PBE run on Ag3 In3 Li2 in Cm, monoclinic (remark: doubtful) finished: length of lattice vector a = 8.842 Å, cell parameter along the b axis = 4.492 Å, cell parameter along the c axis = 8.866 Å, longest center-to-vertex distance in the In coordination polyhedron = 3.278 Å
PBE+D3(BJ) run on 1T-hafnium(IV) sulfide in P-3m1, trigonal finished: ρ = 6.242 g/cm³, average distance from each atom to its closest neighbor = 2.536 Å, length of lattice vector a = 3.598 Å, cell parameter along the c axis = 5.755 Å, S-site bond length averaged over the 3 nearest neighbours = 2.536 Å; vs experimental value: density 6.03 g/cm³ (hexagonal, theoretical density), a = 3.63 Å (1T)
PET-MAD-S 1.6 (machine-learned potential) run on C6 Hf3 Nb1 Ti2 in C2/m, monoclinic finished: volume per atom = 11.5 Å^3/atom
PBEsol run on Ba1 O6 Pb1 Sn2 in P4/mmm, tetragonal finished: K0 = 157 GPa
PBEsol run on C2 Mo1 Ta1 in P4/mmm, tetragonal, on the lattice of ZrTaC2 finished: density of states N(E) averaged over approximately EF ± 0.2 eV = 0.522 states/eV per atom, mean magnitude of the group velocity on the Fermi surface = 6.236 10⁵ m/s, VRH shear modulus G = 156.3 GPa, E_Hill = 378.0 GPa, elastic stiffness c11 = 413.1 GPa, elastic stiffness c12 = 133.3 GPa
PBE run on rock-salt SiC in Fm-3m finished: density of states N(E) averaged over approximately EF ± 0.2 eV = 0.142 states/eV per atom
GW (G₀W₀@PBEsol) run on Pt1 S8 Sn3 in R-3m, rhombohedral, +0.8% biaxial strain in the (0001) plane finished: theoretical band-gap energy = 1.74 eV
r2SCAN run on O5 Sb1 Ta1 in I4mm, tetragonal, at 8 GPa finished: electron effective mass m* = 1.26 m0
LAK run on half-Heusler titanium cobalt antimonide in F-43m, cubic finished: volume per atom = 17.3 Å^3/atom
WC run on Ag1 Co1 Zn2 in P4/mmm, tetragonal, +1% biaxial strain in the (001) plane, other dimensions held (remark: doubtful) finished: density of states N(E) averaged over approximately EF ± 0.2 eV = 0.512 states/eV per atom
PBEsol run on C2 N3 Zr5 in R-3m, rhombohedral, +3% biaxial strain in the (0001) plane finished: volume per atom = 12.7 Å^3/atom
Tersoff (force field) run on SiO2 (silicon(IV) oxide) in Cc, monoclinic, at 6 GPa finished: volume per atom = 13.9 Å^3/atom; vs experimental value: SiO2 (Cc) at ambient pressure: volume 14.74 Å³/atom (diffraction)
PET-OMat-S (machine-learned potential) run on ordered NiGe0.5Si0.5 in Pmm2, orthorhombic (remark: without LO-TO splitting) finished: ω_max(Γ) = 353 cm⁻¹
AM05 run on ordered TiSi0.75Ge0.25 in P2/m, monoclinic finished: density of states N(E) averaged over approximately EF ± 0.2 eV = 0.517 states/eV per atom
PBE+D3(BJ) run on L10 AuCu in P4/mmm, tetragonal (remark: doubtful) finished: mean magnitude of the group velocity on the Fermi surface = 10.85 10⁵ m/s
vdW-DF-C09 run on Co3Au in Pm-3m finished: density of states N(E) averaged over approximately EF ± 0.2 eV = 1.112 states/eV per atom, mean magnitude of the group velocity on the Fermi surface = 3.312 10⁵ m/s, degree of spin polarisation around EF = -75.71 %, largest local spin magnetic moment μ_spin = 1.640 μB